DFT results

hexagonal SnCdS$_2$ in #187 / rev-vdW-DF2 (remark: doubtful: the gap is so narrow that the bands may be inverted) / m$_e$*: 0.22 m_0
hexagonal InGaBi$_2$S$_6$ in #187, uniaxially strained by +1.5% along [0001] / SevenNet-0 (machine-learned potential) / strain energy: 0.896 meV atom⁻¹ / longitudinal stress in uniaxial tension (+) or compression (−): 0.768 GPa
orthorhombic FeHgBaAs$_2$ in #22 / PBEsol (remark: doubtful) / density of electronic states g(E) within roughly 0.4 eV on either side of the Fermi level: 0.754 states/eV per atom
51R-SiC in #160 / GFN1-xTB (tight binding) / mean atomic volume: 11.3 A^3/atom; vs expt.: volume = 10.34 Å³/atom (51-layer polytype, diffraction)
monoclinic Al$_2$GaInSe$_6$ in #8 / HSE06@PBE / computed smallest direct gap: 2.197 eV
tetragonal GeO$_2$ / PW91 / mean atomic volume: 9.7 A^3/atom; vs expt.: volume = 9.23 Å³/atom (diffraction)
orthorhombic CsNS in #38 / r2SCAN+D4 / enthalpy of formation: -0.06 eV per atom
trigonal CrTiN in #156 / RPBE / mean Fermi velocity ⟨v$_F$⟩: 3.226 10⁵ m/s
cubic PbFe$_3$ in #225 / RPBE / magnetic moment: 1.73 μB/atom
monoclinic TiZrHf$_2$S$_2$Se$_6$ in #8, (100) plane strained biaxially by -1.5% / LDA / density of electronic states g(E) within roughly 0.4 eV on either side of the Fermi level: 0.192 states/eV per atom
orthorhombic Ge$_2$SSe in #31, (010) plane strained biaxially by -0.8% / rev-vdW-DF2 / mean atomic volume: 22.0 A^3/atom
trigonal Te in #154 / PBE+D3 / mean atomic volume: 33.1 A^3/atom; vs expt.: volume = 33.94 Å³/atom (diffraction)
SnGeTe$_2$, 2D sheet / rev-vdW-DF2 / average nearest-neighbour interatomic distance: 2.831 Å / geometric thickness (center to center of the outermost atoms): 9.050 Å / a: 4.364 Å / lattice constant b: 4.601 Å / Te-site bond length averaged over the 3 nearest neighbours: 2.913 Å
orthorhombic TiZrPb$_2$O$_6$ in #25 / r²SCAN (remark: doubtful) / m$_e$*: 1.15 m_0
SrBeTiPb2 in P4/nmm, +0.75% biaxial strain in the (001) plane / MS2 (remark: doubtful) / density of electronic states g(E) within roughly 0.2 eV on either side of the Fermi level: 0.438 states/eV per atom / largest atomic spin magnetic moment: 1.333 Bohr magnetons
monoclinic PdPt$_3$GeSi$_3$ in #6 / revPBE / mean atomic volume: 16.0 A^3/atom